Calculated properties

DFT-r2SCAN predicts that MoPt2 (Immm) (biaxial ε∥ = -0.8%, (100) plane) has a lowest zone-centre optic mode frequency (negative when imaginary) of 111.3 cm^-1.
DFT-HSE06 gives NbAg4 (I4/m) (biaxial ε∥ = -2%, (001) plane) a density of states N(E) averaged over approximately EF ± 0.2 eV of 0.605 states/eV per atom, an energy difference ΔE with respect to the unstrained lattice of 4.991 meV/atom and an average of the two in-plane principal stresses (tension taken as positive) of -2.650 GPa.
DFT-PBEsol gives Ti2Cu5Pd (I4/mmm) a heat of formation of 0.00 eV per atom.
DFT-PBEsol gives TiRh5 (Cmmm) (+1% uniaxial strain along [001]) a lowest zone-centre optic mode frequency (negative when imaginary) of 138.4 cm^-1.
DFT-PBEsol predicts that Zr3NiIn2 (P-3m1) has a magnetization M of 0.03 Bohr magnetons per atom.
DFT (LDA) predicts that ordered Ga1.5Al0.5NAs (Cm) (remark: doubtful: it includes the strain energy of another functional's geometry) has a heat of formation of -0.39 eV per atom.
rSCAN gives CsPdBr3 (C2/m) (remark: doubtful: it includes the strain energy of another functional's geometry) a heat of formation of -1.16 eV per atom.
PET-MAD-S 1.6 (machine-learned potential) predicts that In2SnBi2 (C2/m) (biaxial ε∥ = -0.5%, (100) plane) (remark: doubtful: it relaxed to a cell whose proportions differ from the given one's by over 8%; without LO-TO splitting) has a highest phonon wavenumber at q = 0 (without LO–TO splitting) of 140 cm^-1.
DFT-PBEsol gives NbW (Fd-3m) (-2% strain applied along the [001] axis) a volume per atom of 16.3 Å^3/atom.
SG4 predicts that altaite (lead(II) telluride) (remark: doubtful) has a direction-averaged optical dielectric constant of 30.62 and a direction-averaged n(0) of 5.534. As measured, it has an electronic permittivity of 32.8 and a refractive index of 5.7 (infrared).
PET-OMat-S (machine-learned potential) predicts that MgWRu2 (P4/mmm) has a lowest zone-centre optic mode frequency (negative when imaginary) of 88.80 cm^-1.
DFT-PBEsol predicts that CuIn3P2S2 (P-4m2) has a volume per atom of 23.0 Å^3/atom.
SCAN gives HfAuAgZn (F-43m) (in the unit cell of HfAuCuZn) a density of states N(E) averaged over approximately EF ± 0.2 eV of 0.291 states/eV per atom and a ⟨vF⟩ of 6.800 10⁵ m/s.
r²SCAN+D3(BJ) gives Zn4Hf3SnO12 (P-1) (remark: doubtful) a hole conductivity effective mass (directional harmonic mean) of 1.029 m0.
SevenNet-l3i5 (machine-learned potential) predicts that K2SeCl4 (I4/mmm) has a heat of formation of -1.29 eV per atom.
DFT-r2SCAN gives GeSn4C (Cm) a lowest zone-centre optic mode frequency (negative when imaginary) of 39.70 cm^-1.
DFT-HSE06 gives L21 CrCo2Al (biaxial ε∥ = +2%, (001) plane) (remark: doubtful: the cell isn't fully relaxed) a magnetization M of 1.64 Bohr magnetons per atom. Experiment gives unstrained CrCo2Al (Fm-3m) a saturation moment per atom of 0.388 μB (ground state).
optB88-vdW gives Zr2Mo3Ir (R-3m) a density of states N(E) averaged over approximately EF ± 0.2 eV of 0.800 states/eV per atom.
vdW-DF2 predicts that CdZn3SnO6 (R3m) has a volume per atom of 13.9 Å^3/atom.
DFT-PBEsol predicts that Rb3LuCl6 (R-3) has a C44 of 5.16 GPa, a Poisson's ratio from the Hill-averaged bulk and shear moduli of 0.344, a polycrystalline P-wave velocity of 2.619 km/s, a vt (polycrystal) of 1.277 km/s and a Debye temperature from elastic wave velocities of 132.1 K.
DFT-PBEsol predicts that CoNiGa2 (P4/mmm) has a magnetization M of 0.14 Bohr magnetons per atom.
AM05 predicts that Mg3Pt6CoNi2 (C2/m) (remark: doubtful: it includes the strain energy of another functional's geometry) has a heat of formation of -0.40 eV per atom.
DFT (LDA) predicts that NiAs-type magnesium telluride (P63/mmc) has a volume per atom of 25.9 Å^3/atom. In experiments on MgTe (P63mc), the volume is 32.42 Å³/atom (diffraction).
DFT-PBEsol gives PtO2F (C2221) (remark: doubtful: two programs disagree under PBEsol) a density of states N(E) averaged over approximately EF ± 0.2 eV of 0.725 states/eV per atom.
DFT-PBEsol predicts that Mo2WMn6Pt3 (C2/m) has a density of states N(E) averaged over approximately EF ± 0.4 eV of 0.900 states/eV per atom, a degree of spin polarisation around EF of -22.95 %, a G_Hill of 149.1 GPa, a Young's modulus (Voigt–Reuss–Hill average) of 378.2 GPa, a frequency of the highest optical mode at Γ in the computed cell of 267.6 cm^-1 and a maximum spin magnetic moment on a single atom of 1.177 μ_B.
DFT-PBEsol predicts that InAl4Sb5 (I-4m2) has a lowest zone-centre optic mode frequency (negative when imaginary) of 39.04 cm^-1.
DFT-r2SCAN predicts that BiCuO4 (Cmmm) (biaxial ε∥ = +1%, (001) plane) has a cell length a of 6.580 Å, a cell parameter along the b axis of 6.600 Å, a c-axis length of 3.260 Å, a mass density of 7.894 g/cm^3, an average nearest-neighbor distance ⟨dNN⟩ of 1.978 Å and a minimum first-shell coordination distance d_min of O of 1.906 Å.
DFT-PBEsol gives A15 trichromium silicide (biaxial ε∥ = -3.6%, (001) plane) (remark: without LO-TO splitting) a highest phonon wavenumber at q = 0 (without LO–TO splitting) of 492 cm^-1.
DFT-r2SCAN predicts that Ta2NbGeSi5 (C2) has a mass density of 8.371 g/cm^3, an average nearest-neighbor distance ⟨dNN⟩ of 2.568 Å, a cell length a of 4.811 Å, a cell parameter along the b axis of 8.348 Å, a c-axis length of 6.597 Å and a conventional unit cell angle β of 90.08 °.
DD-RSH-CAM gives ordered CaS0.25Se0.75 (Cmmm) a calculated smallest direct gap of 3.674 eV.
SG4 predicts that Ti2Rh (I4/mmm) (remark: doubtful: the average over energy may be far from the value at the Fermi level itself, and can even change the other way) has a density of states N(E) averaged over approximately EF ± 0.2 eV of 0.473 states/eV per atom.
HISS predicts that ordered Ag2Si0.5Ge0.5SeS2 (Cm) has a ΔH_mix relative to Ag4SiGeSe6 (Cm) and Ag4SiGeS6 (Cm) of -18.11 meV/atom.